Calculated properties

Ag2WO4 (Pnn2)
functional: PBE0
E$_{form}$: -1.28 eV/atom
measured: Ag2WO4 (phase not stated): formation enthalpy -221.2 kcal/mol (298 K)

Co3S4 (Fd-3m)
functional: BLYP
E$_{form}$: -0.41 eV/atom
measured: formation enthalpy -347.5 kJ/mol (linnaeite, 298 K)

orthorhombic IrS$_{2}$ (No. 62)
functional: PET-OMATPES (a learned potential that was trained on r²SCAN), at its own relaxed structure and not DFT's
E$_{form}$: -0.47 eV/atom
measured: formation enthalpy -138 kJ/mol

monoclinic CaAlSiN$_{3}$ (No. 9)
functional: PBE
E$_{form}$: -1.29 eV/atom

CrP4 (C2/c)
functional: r²SCANh
E$_{form}$: -0.29 eV/atom

cubic BSb (No. 216)
functional: PBEsol
E$_{form}$: 0.36 eV/atom

perovskite KCoF$_{3}$
functional: B3LYP
E$_{form}$: -2.79 eV/atom

B11 TiAu (No. 129)
functional: HSE06
E$_{form}$: -0.42 eV/atom

CsCl-type CsI (Pm-3m)
functional: r²SCAN+D4
E$_{form}$: -1.78 eV/atom
measured: formation enthalpy -348 kJ/mol, or -1.8 eV/atom (298 K)

tetragonal NdB$_{4}$ (No. 127)
functional: optB86b-vdW
E$_{form}$: -0.60 eV/atom
measured: formation enthalpy -266 kJ/mol (give or take 0.016, at 298 K)

triclinic BaZnP$_{2}$O$_{7}$ (No. 2)
functional: HSEsol
E$_{form}$: -2.61 eV/atom

2H-WSe$_{2}$
functional: PBE
E$_{form}$: -0.56 eV/atom
measured: formation enthalpy -190 kJ/mol (at 298 K)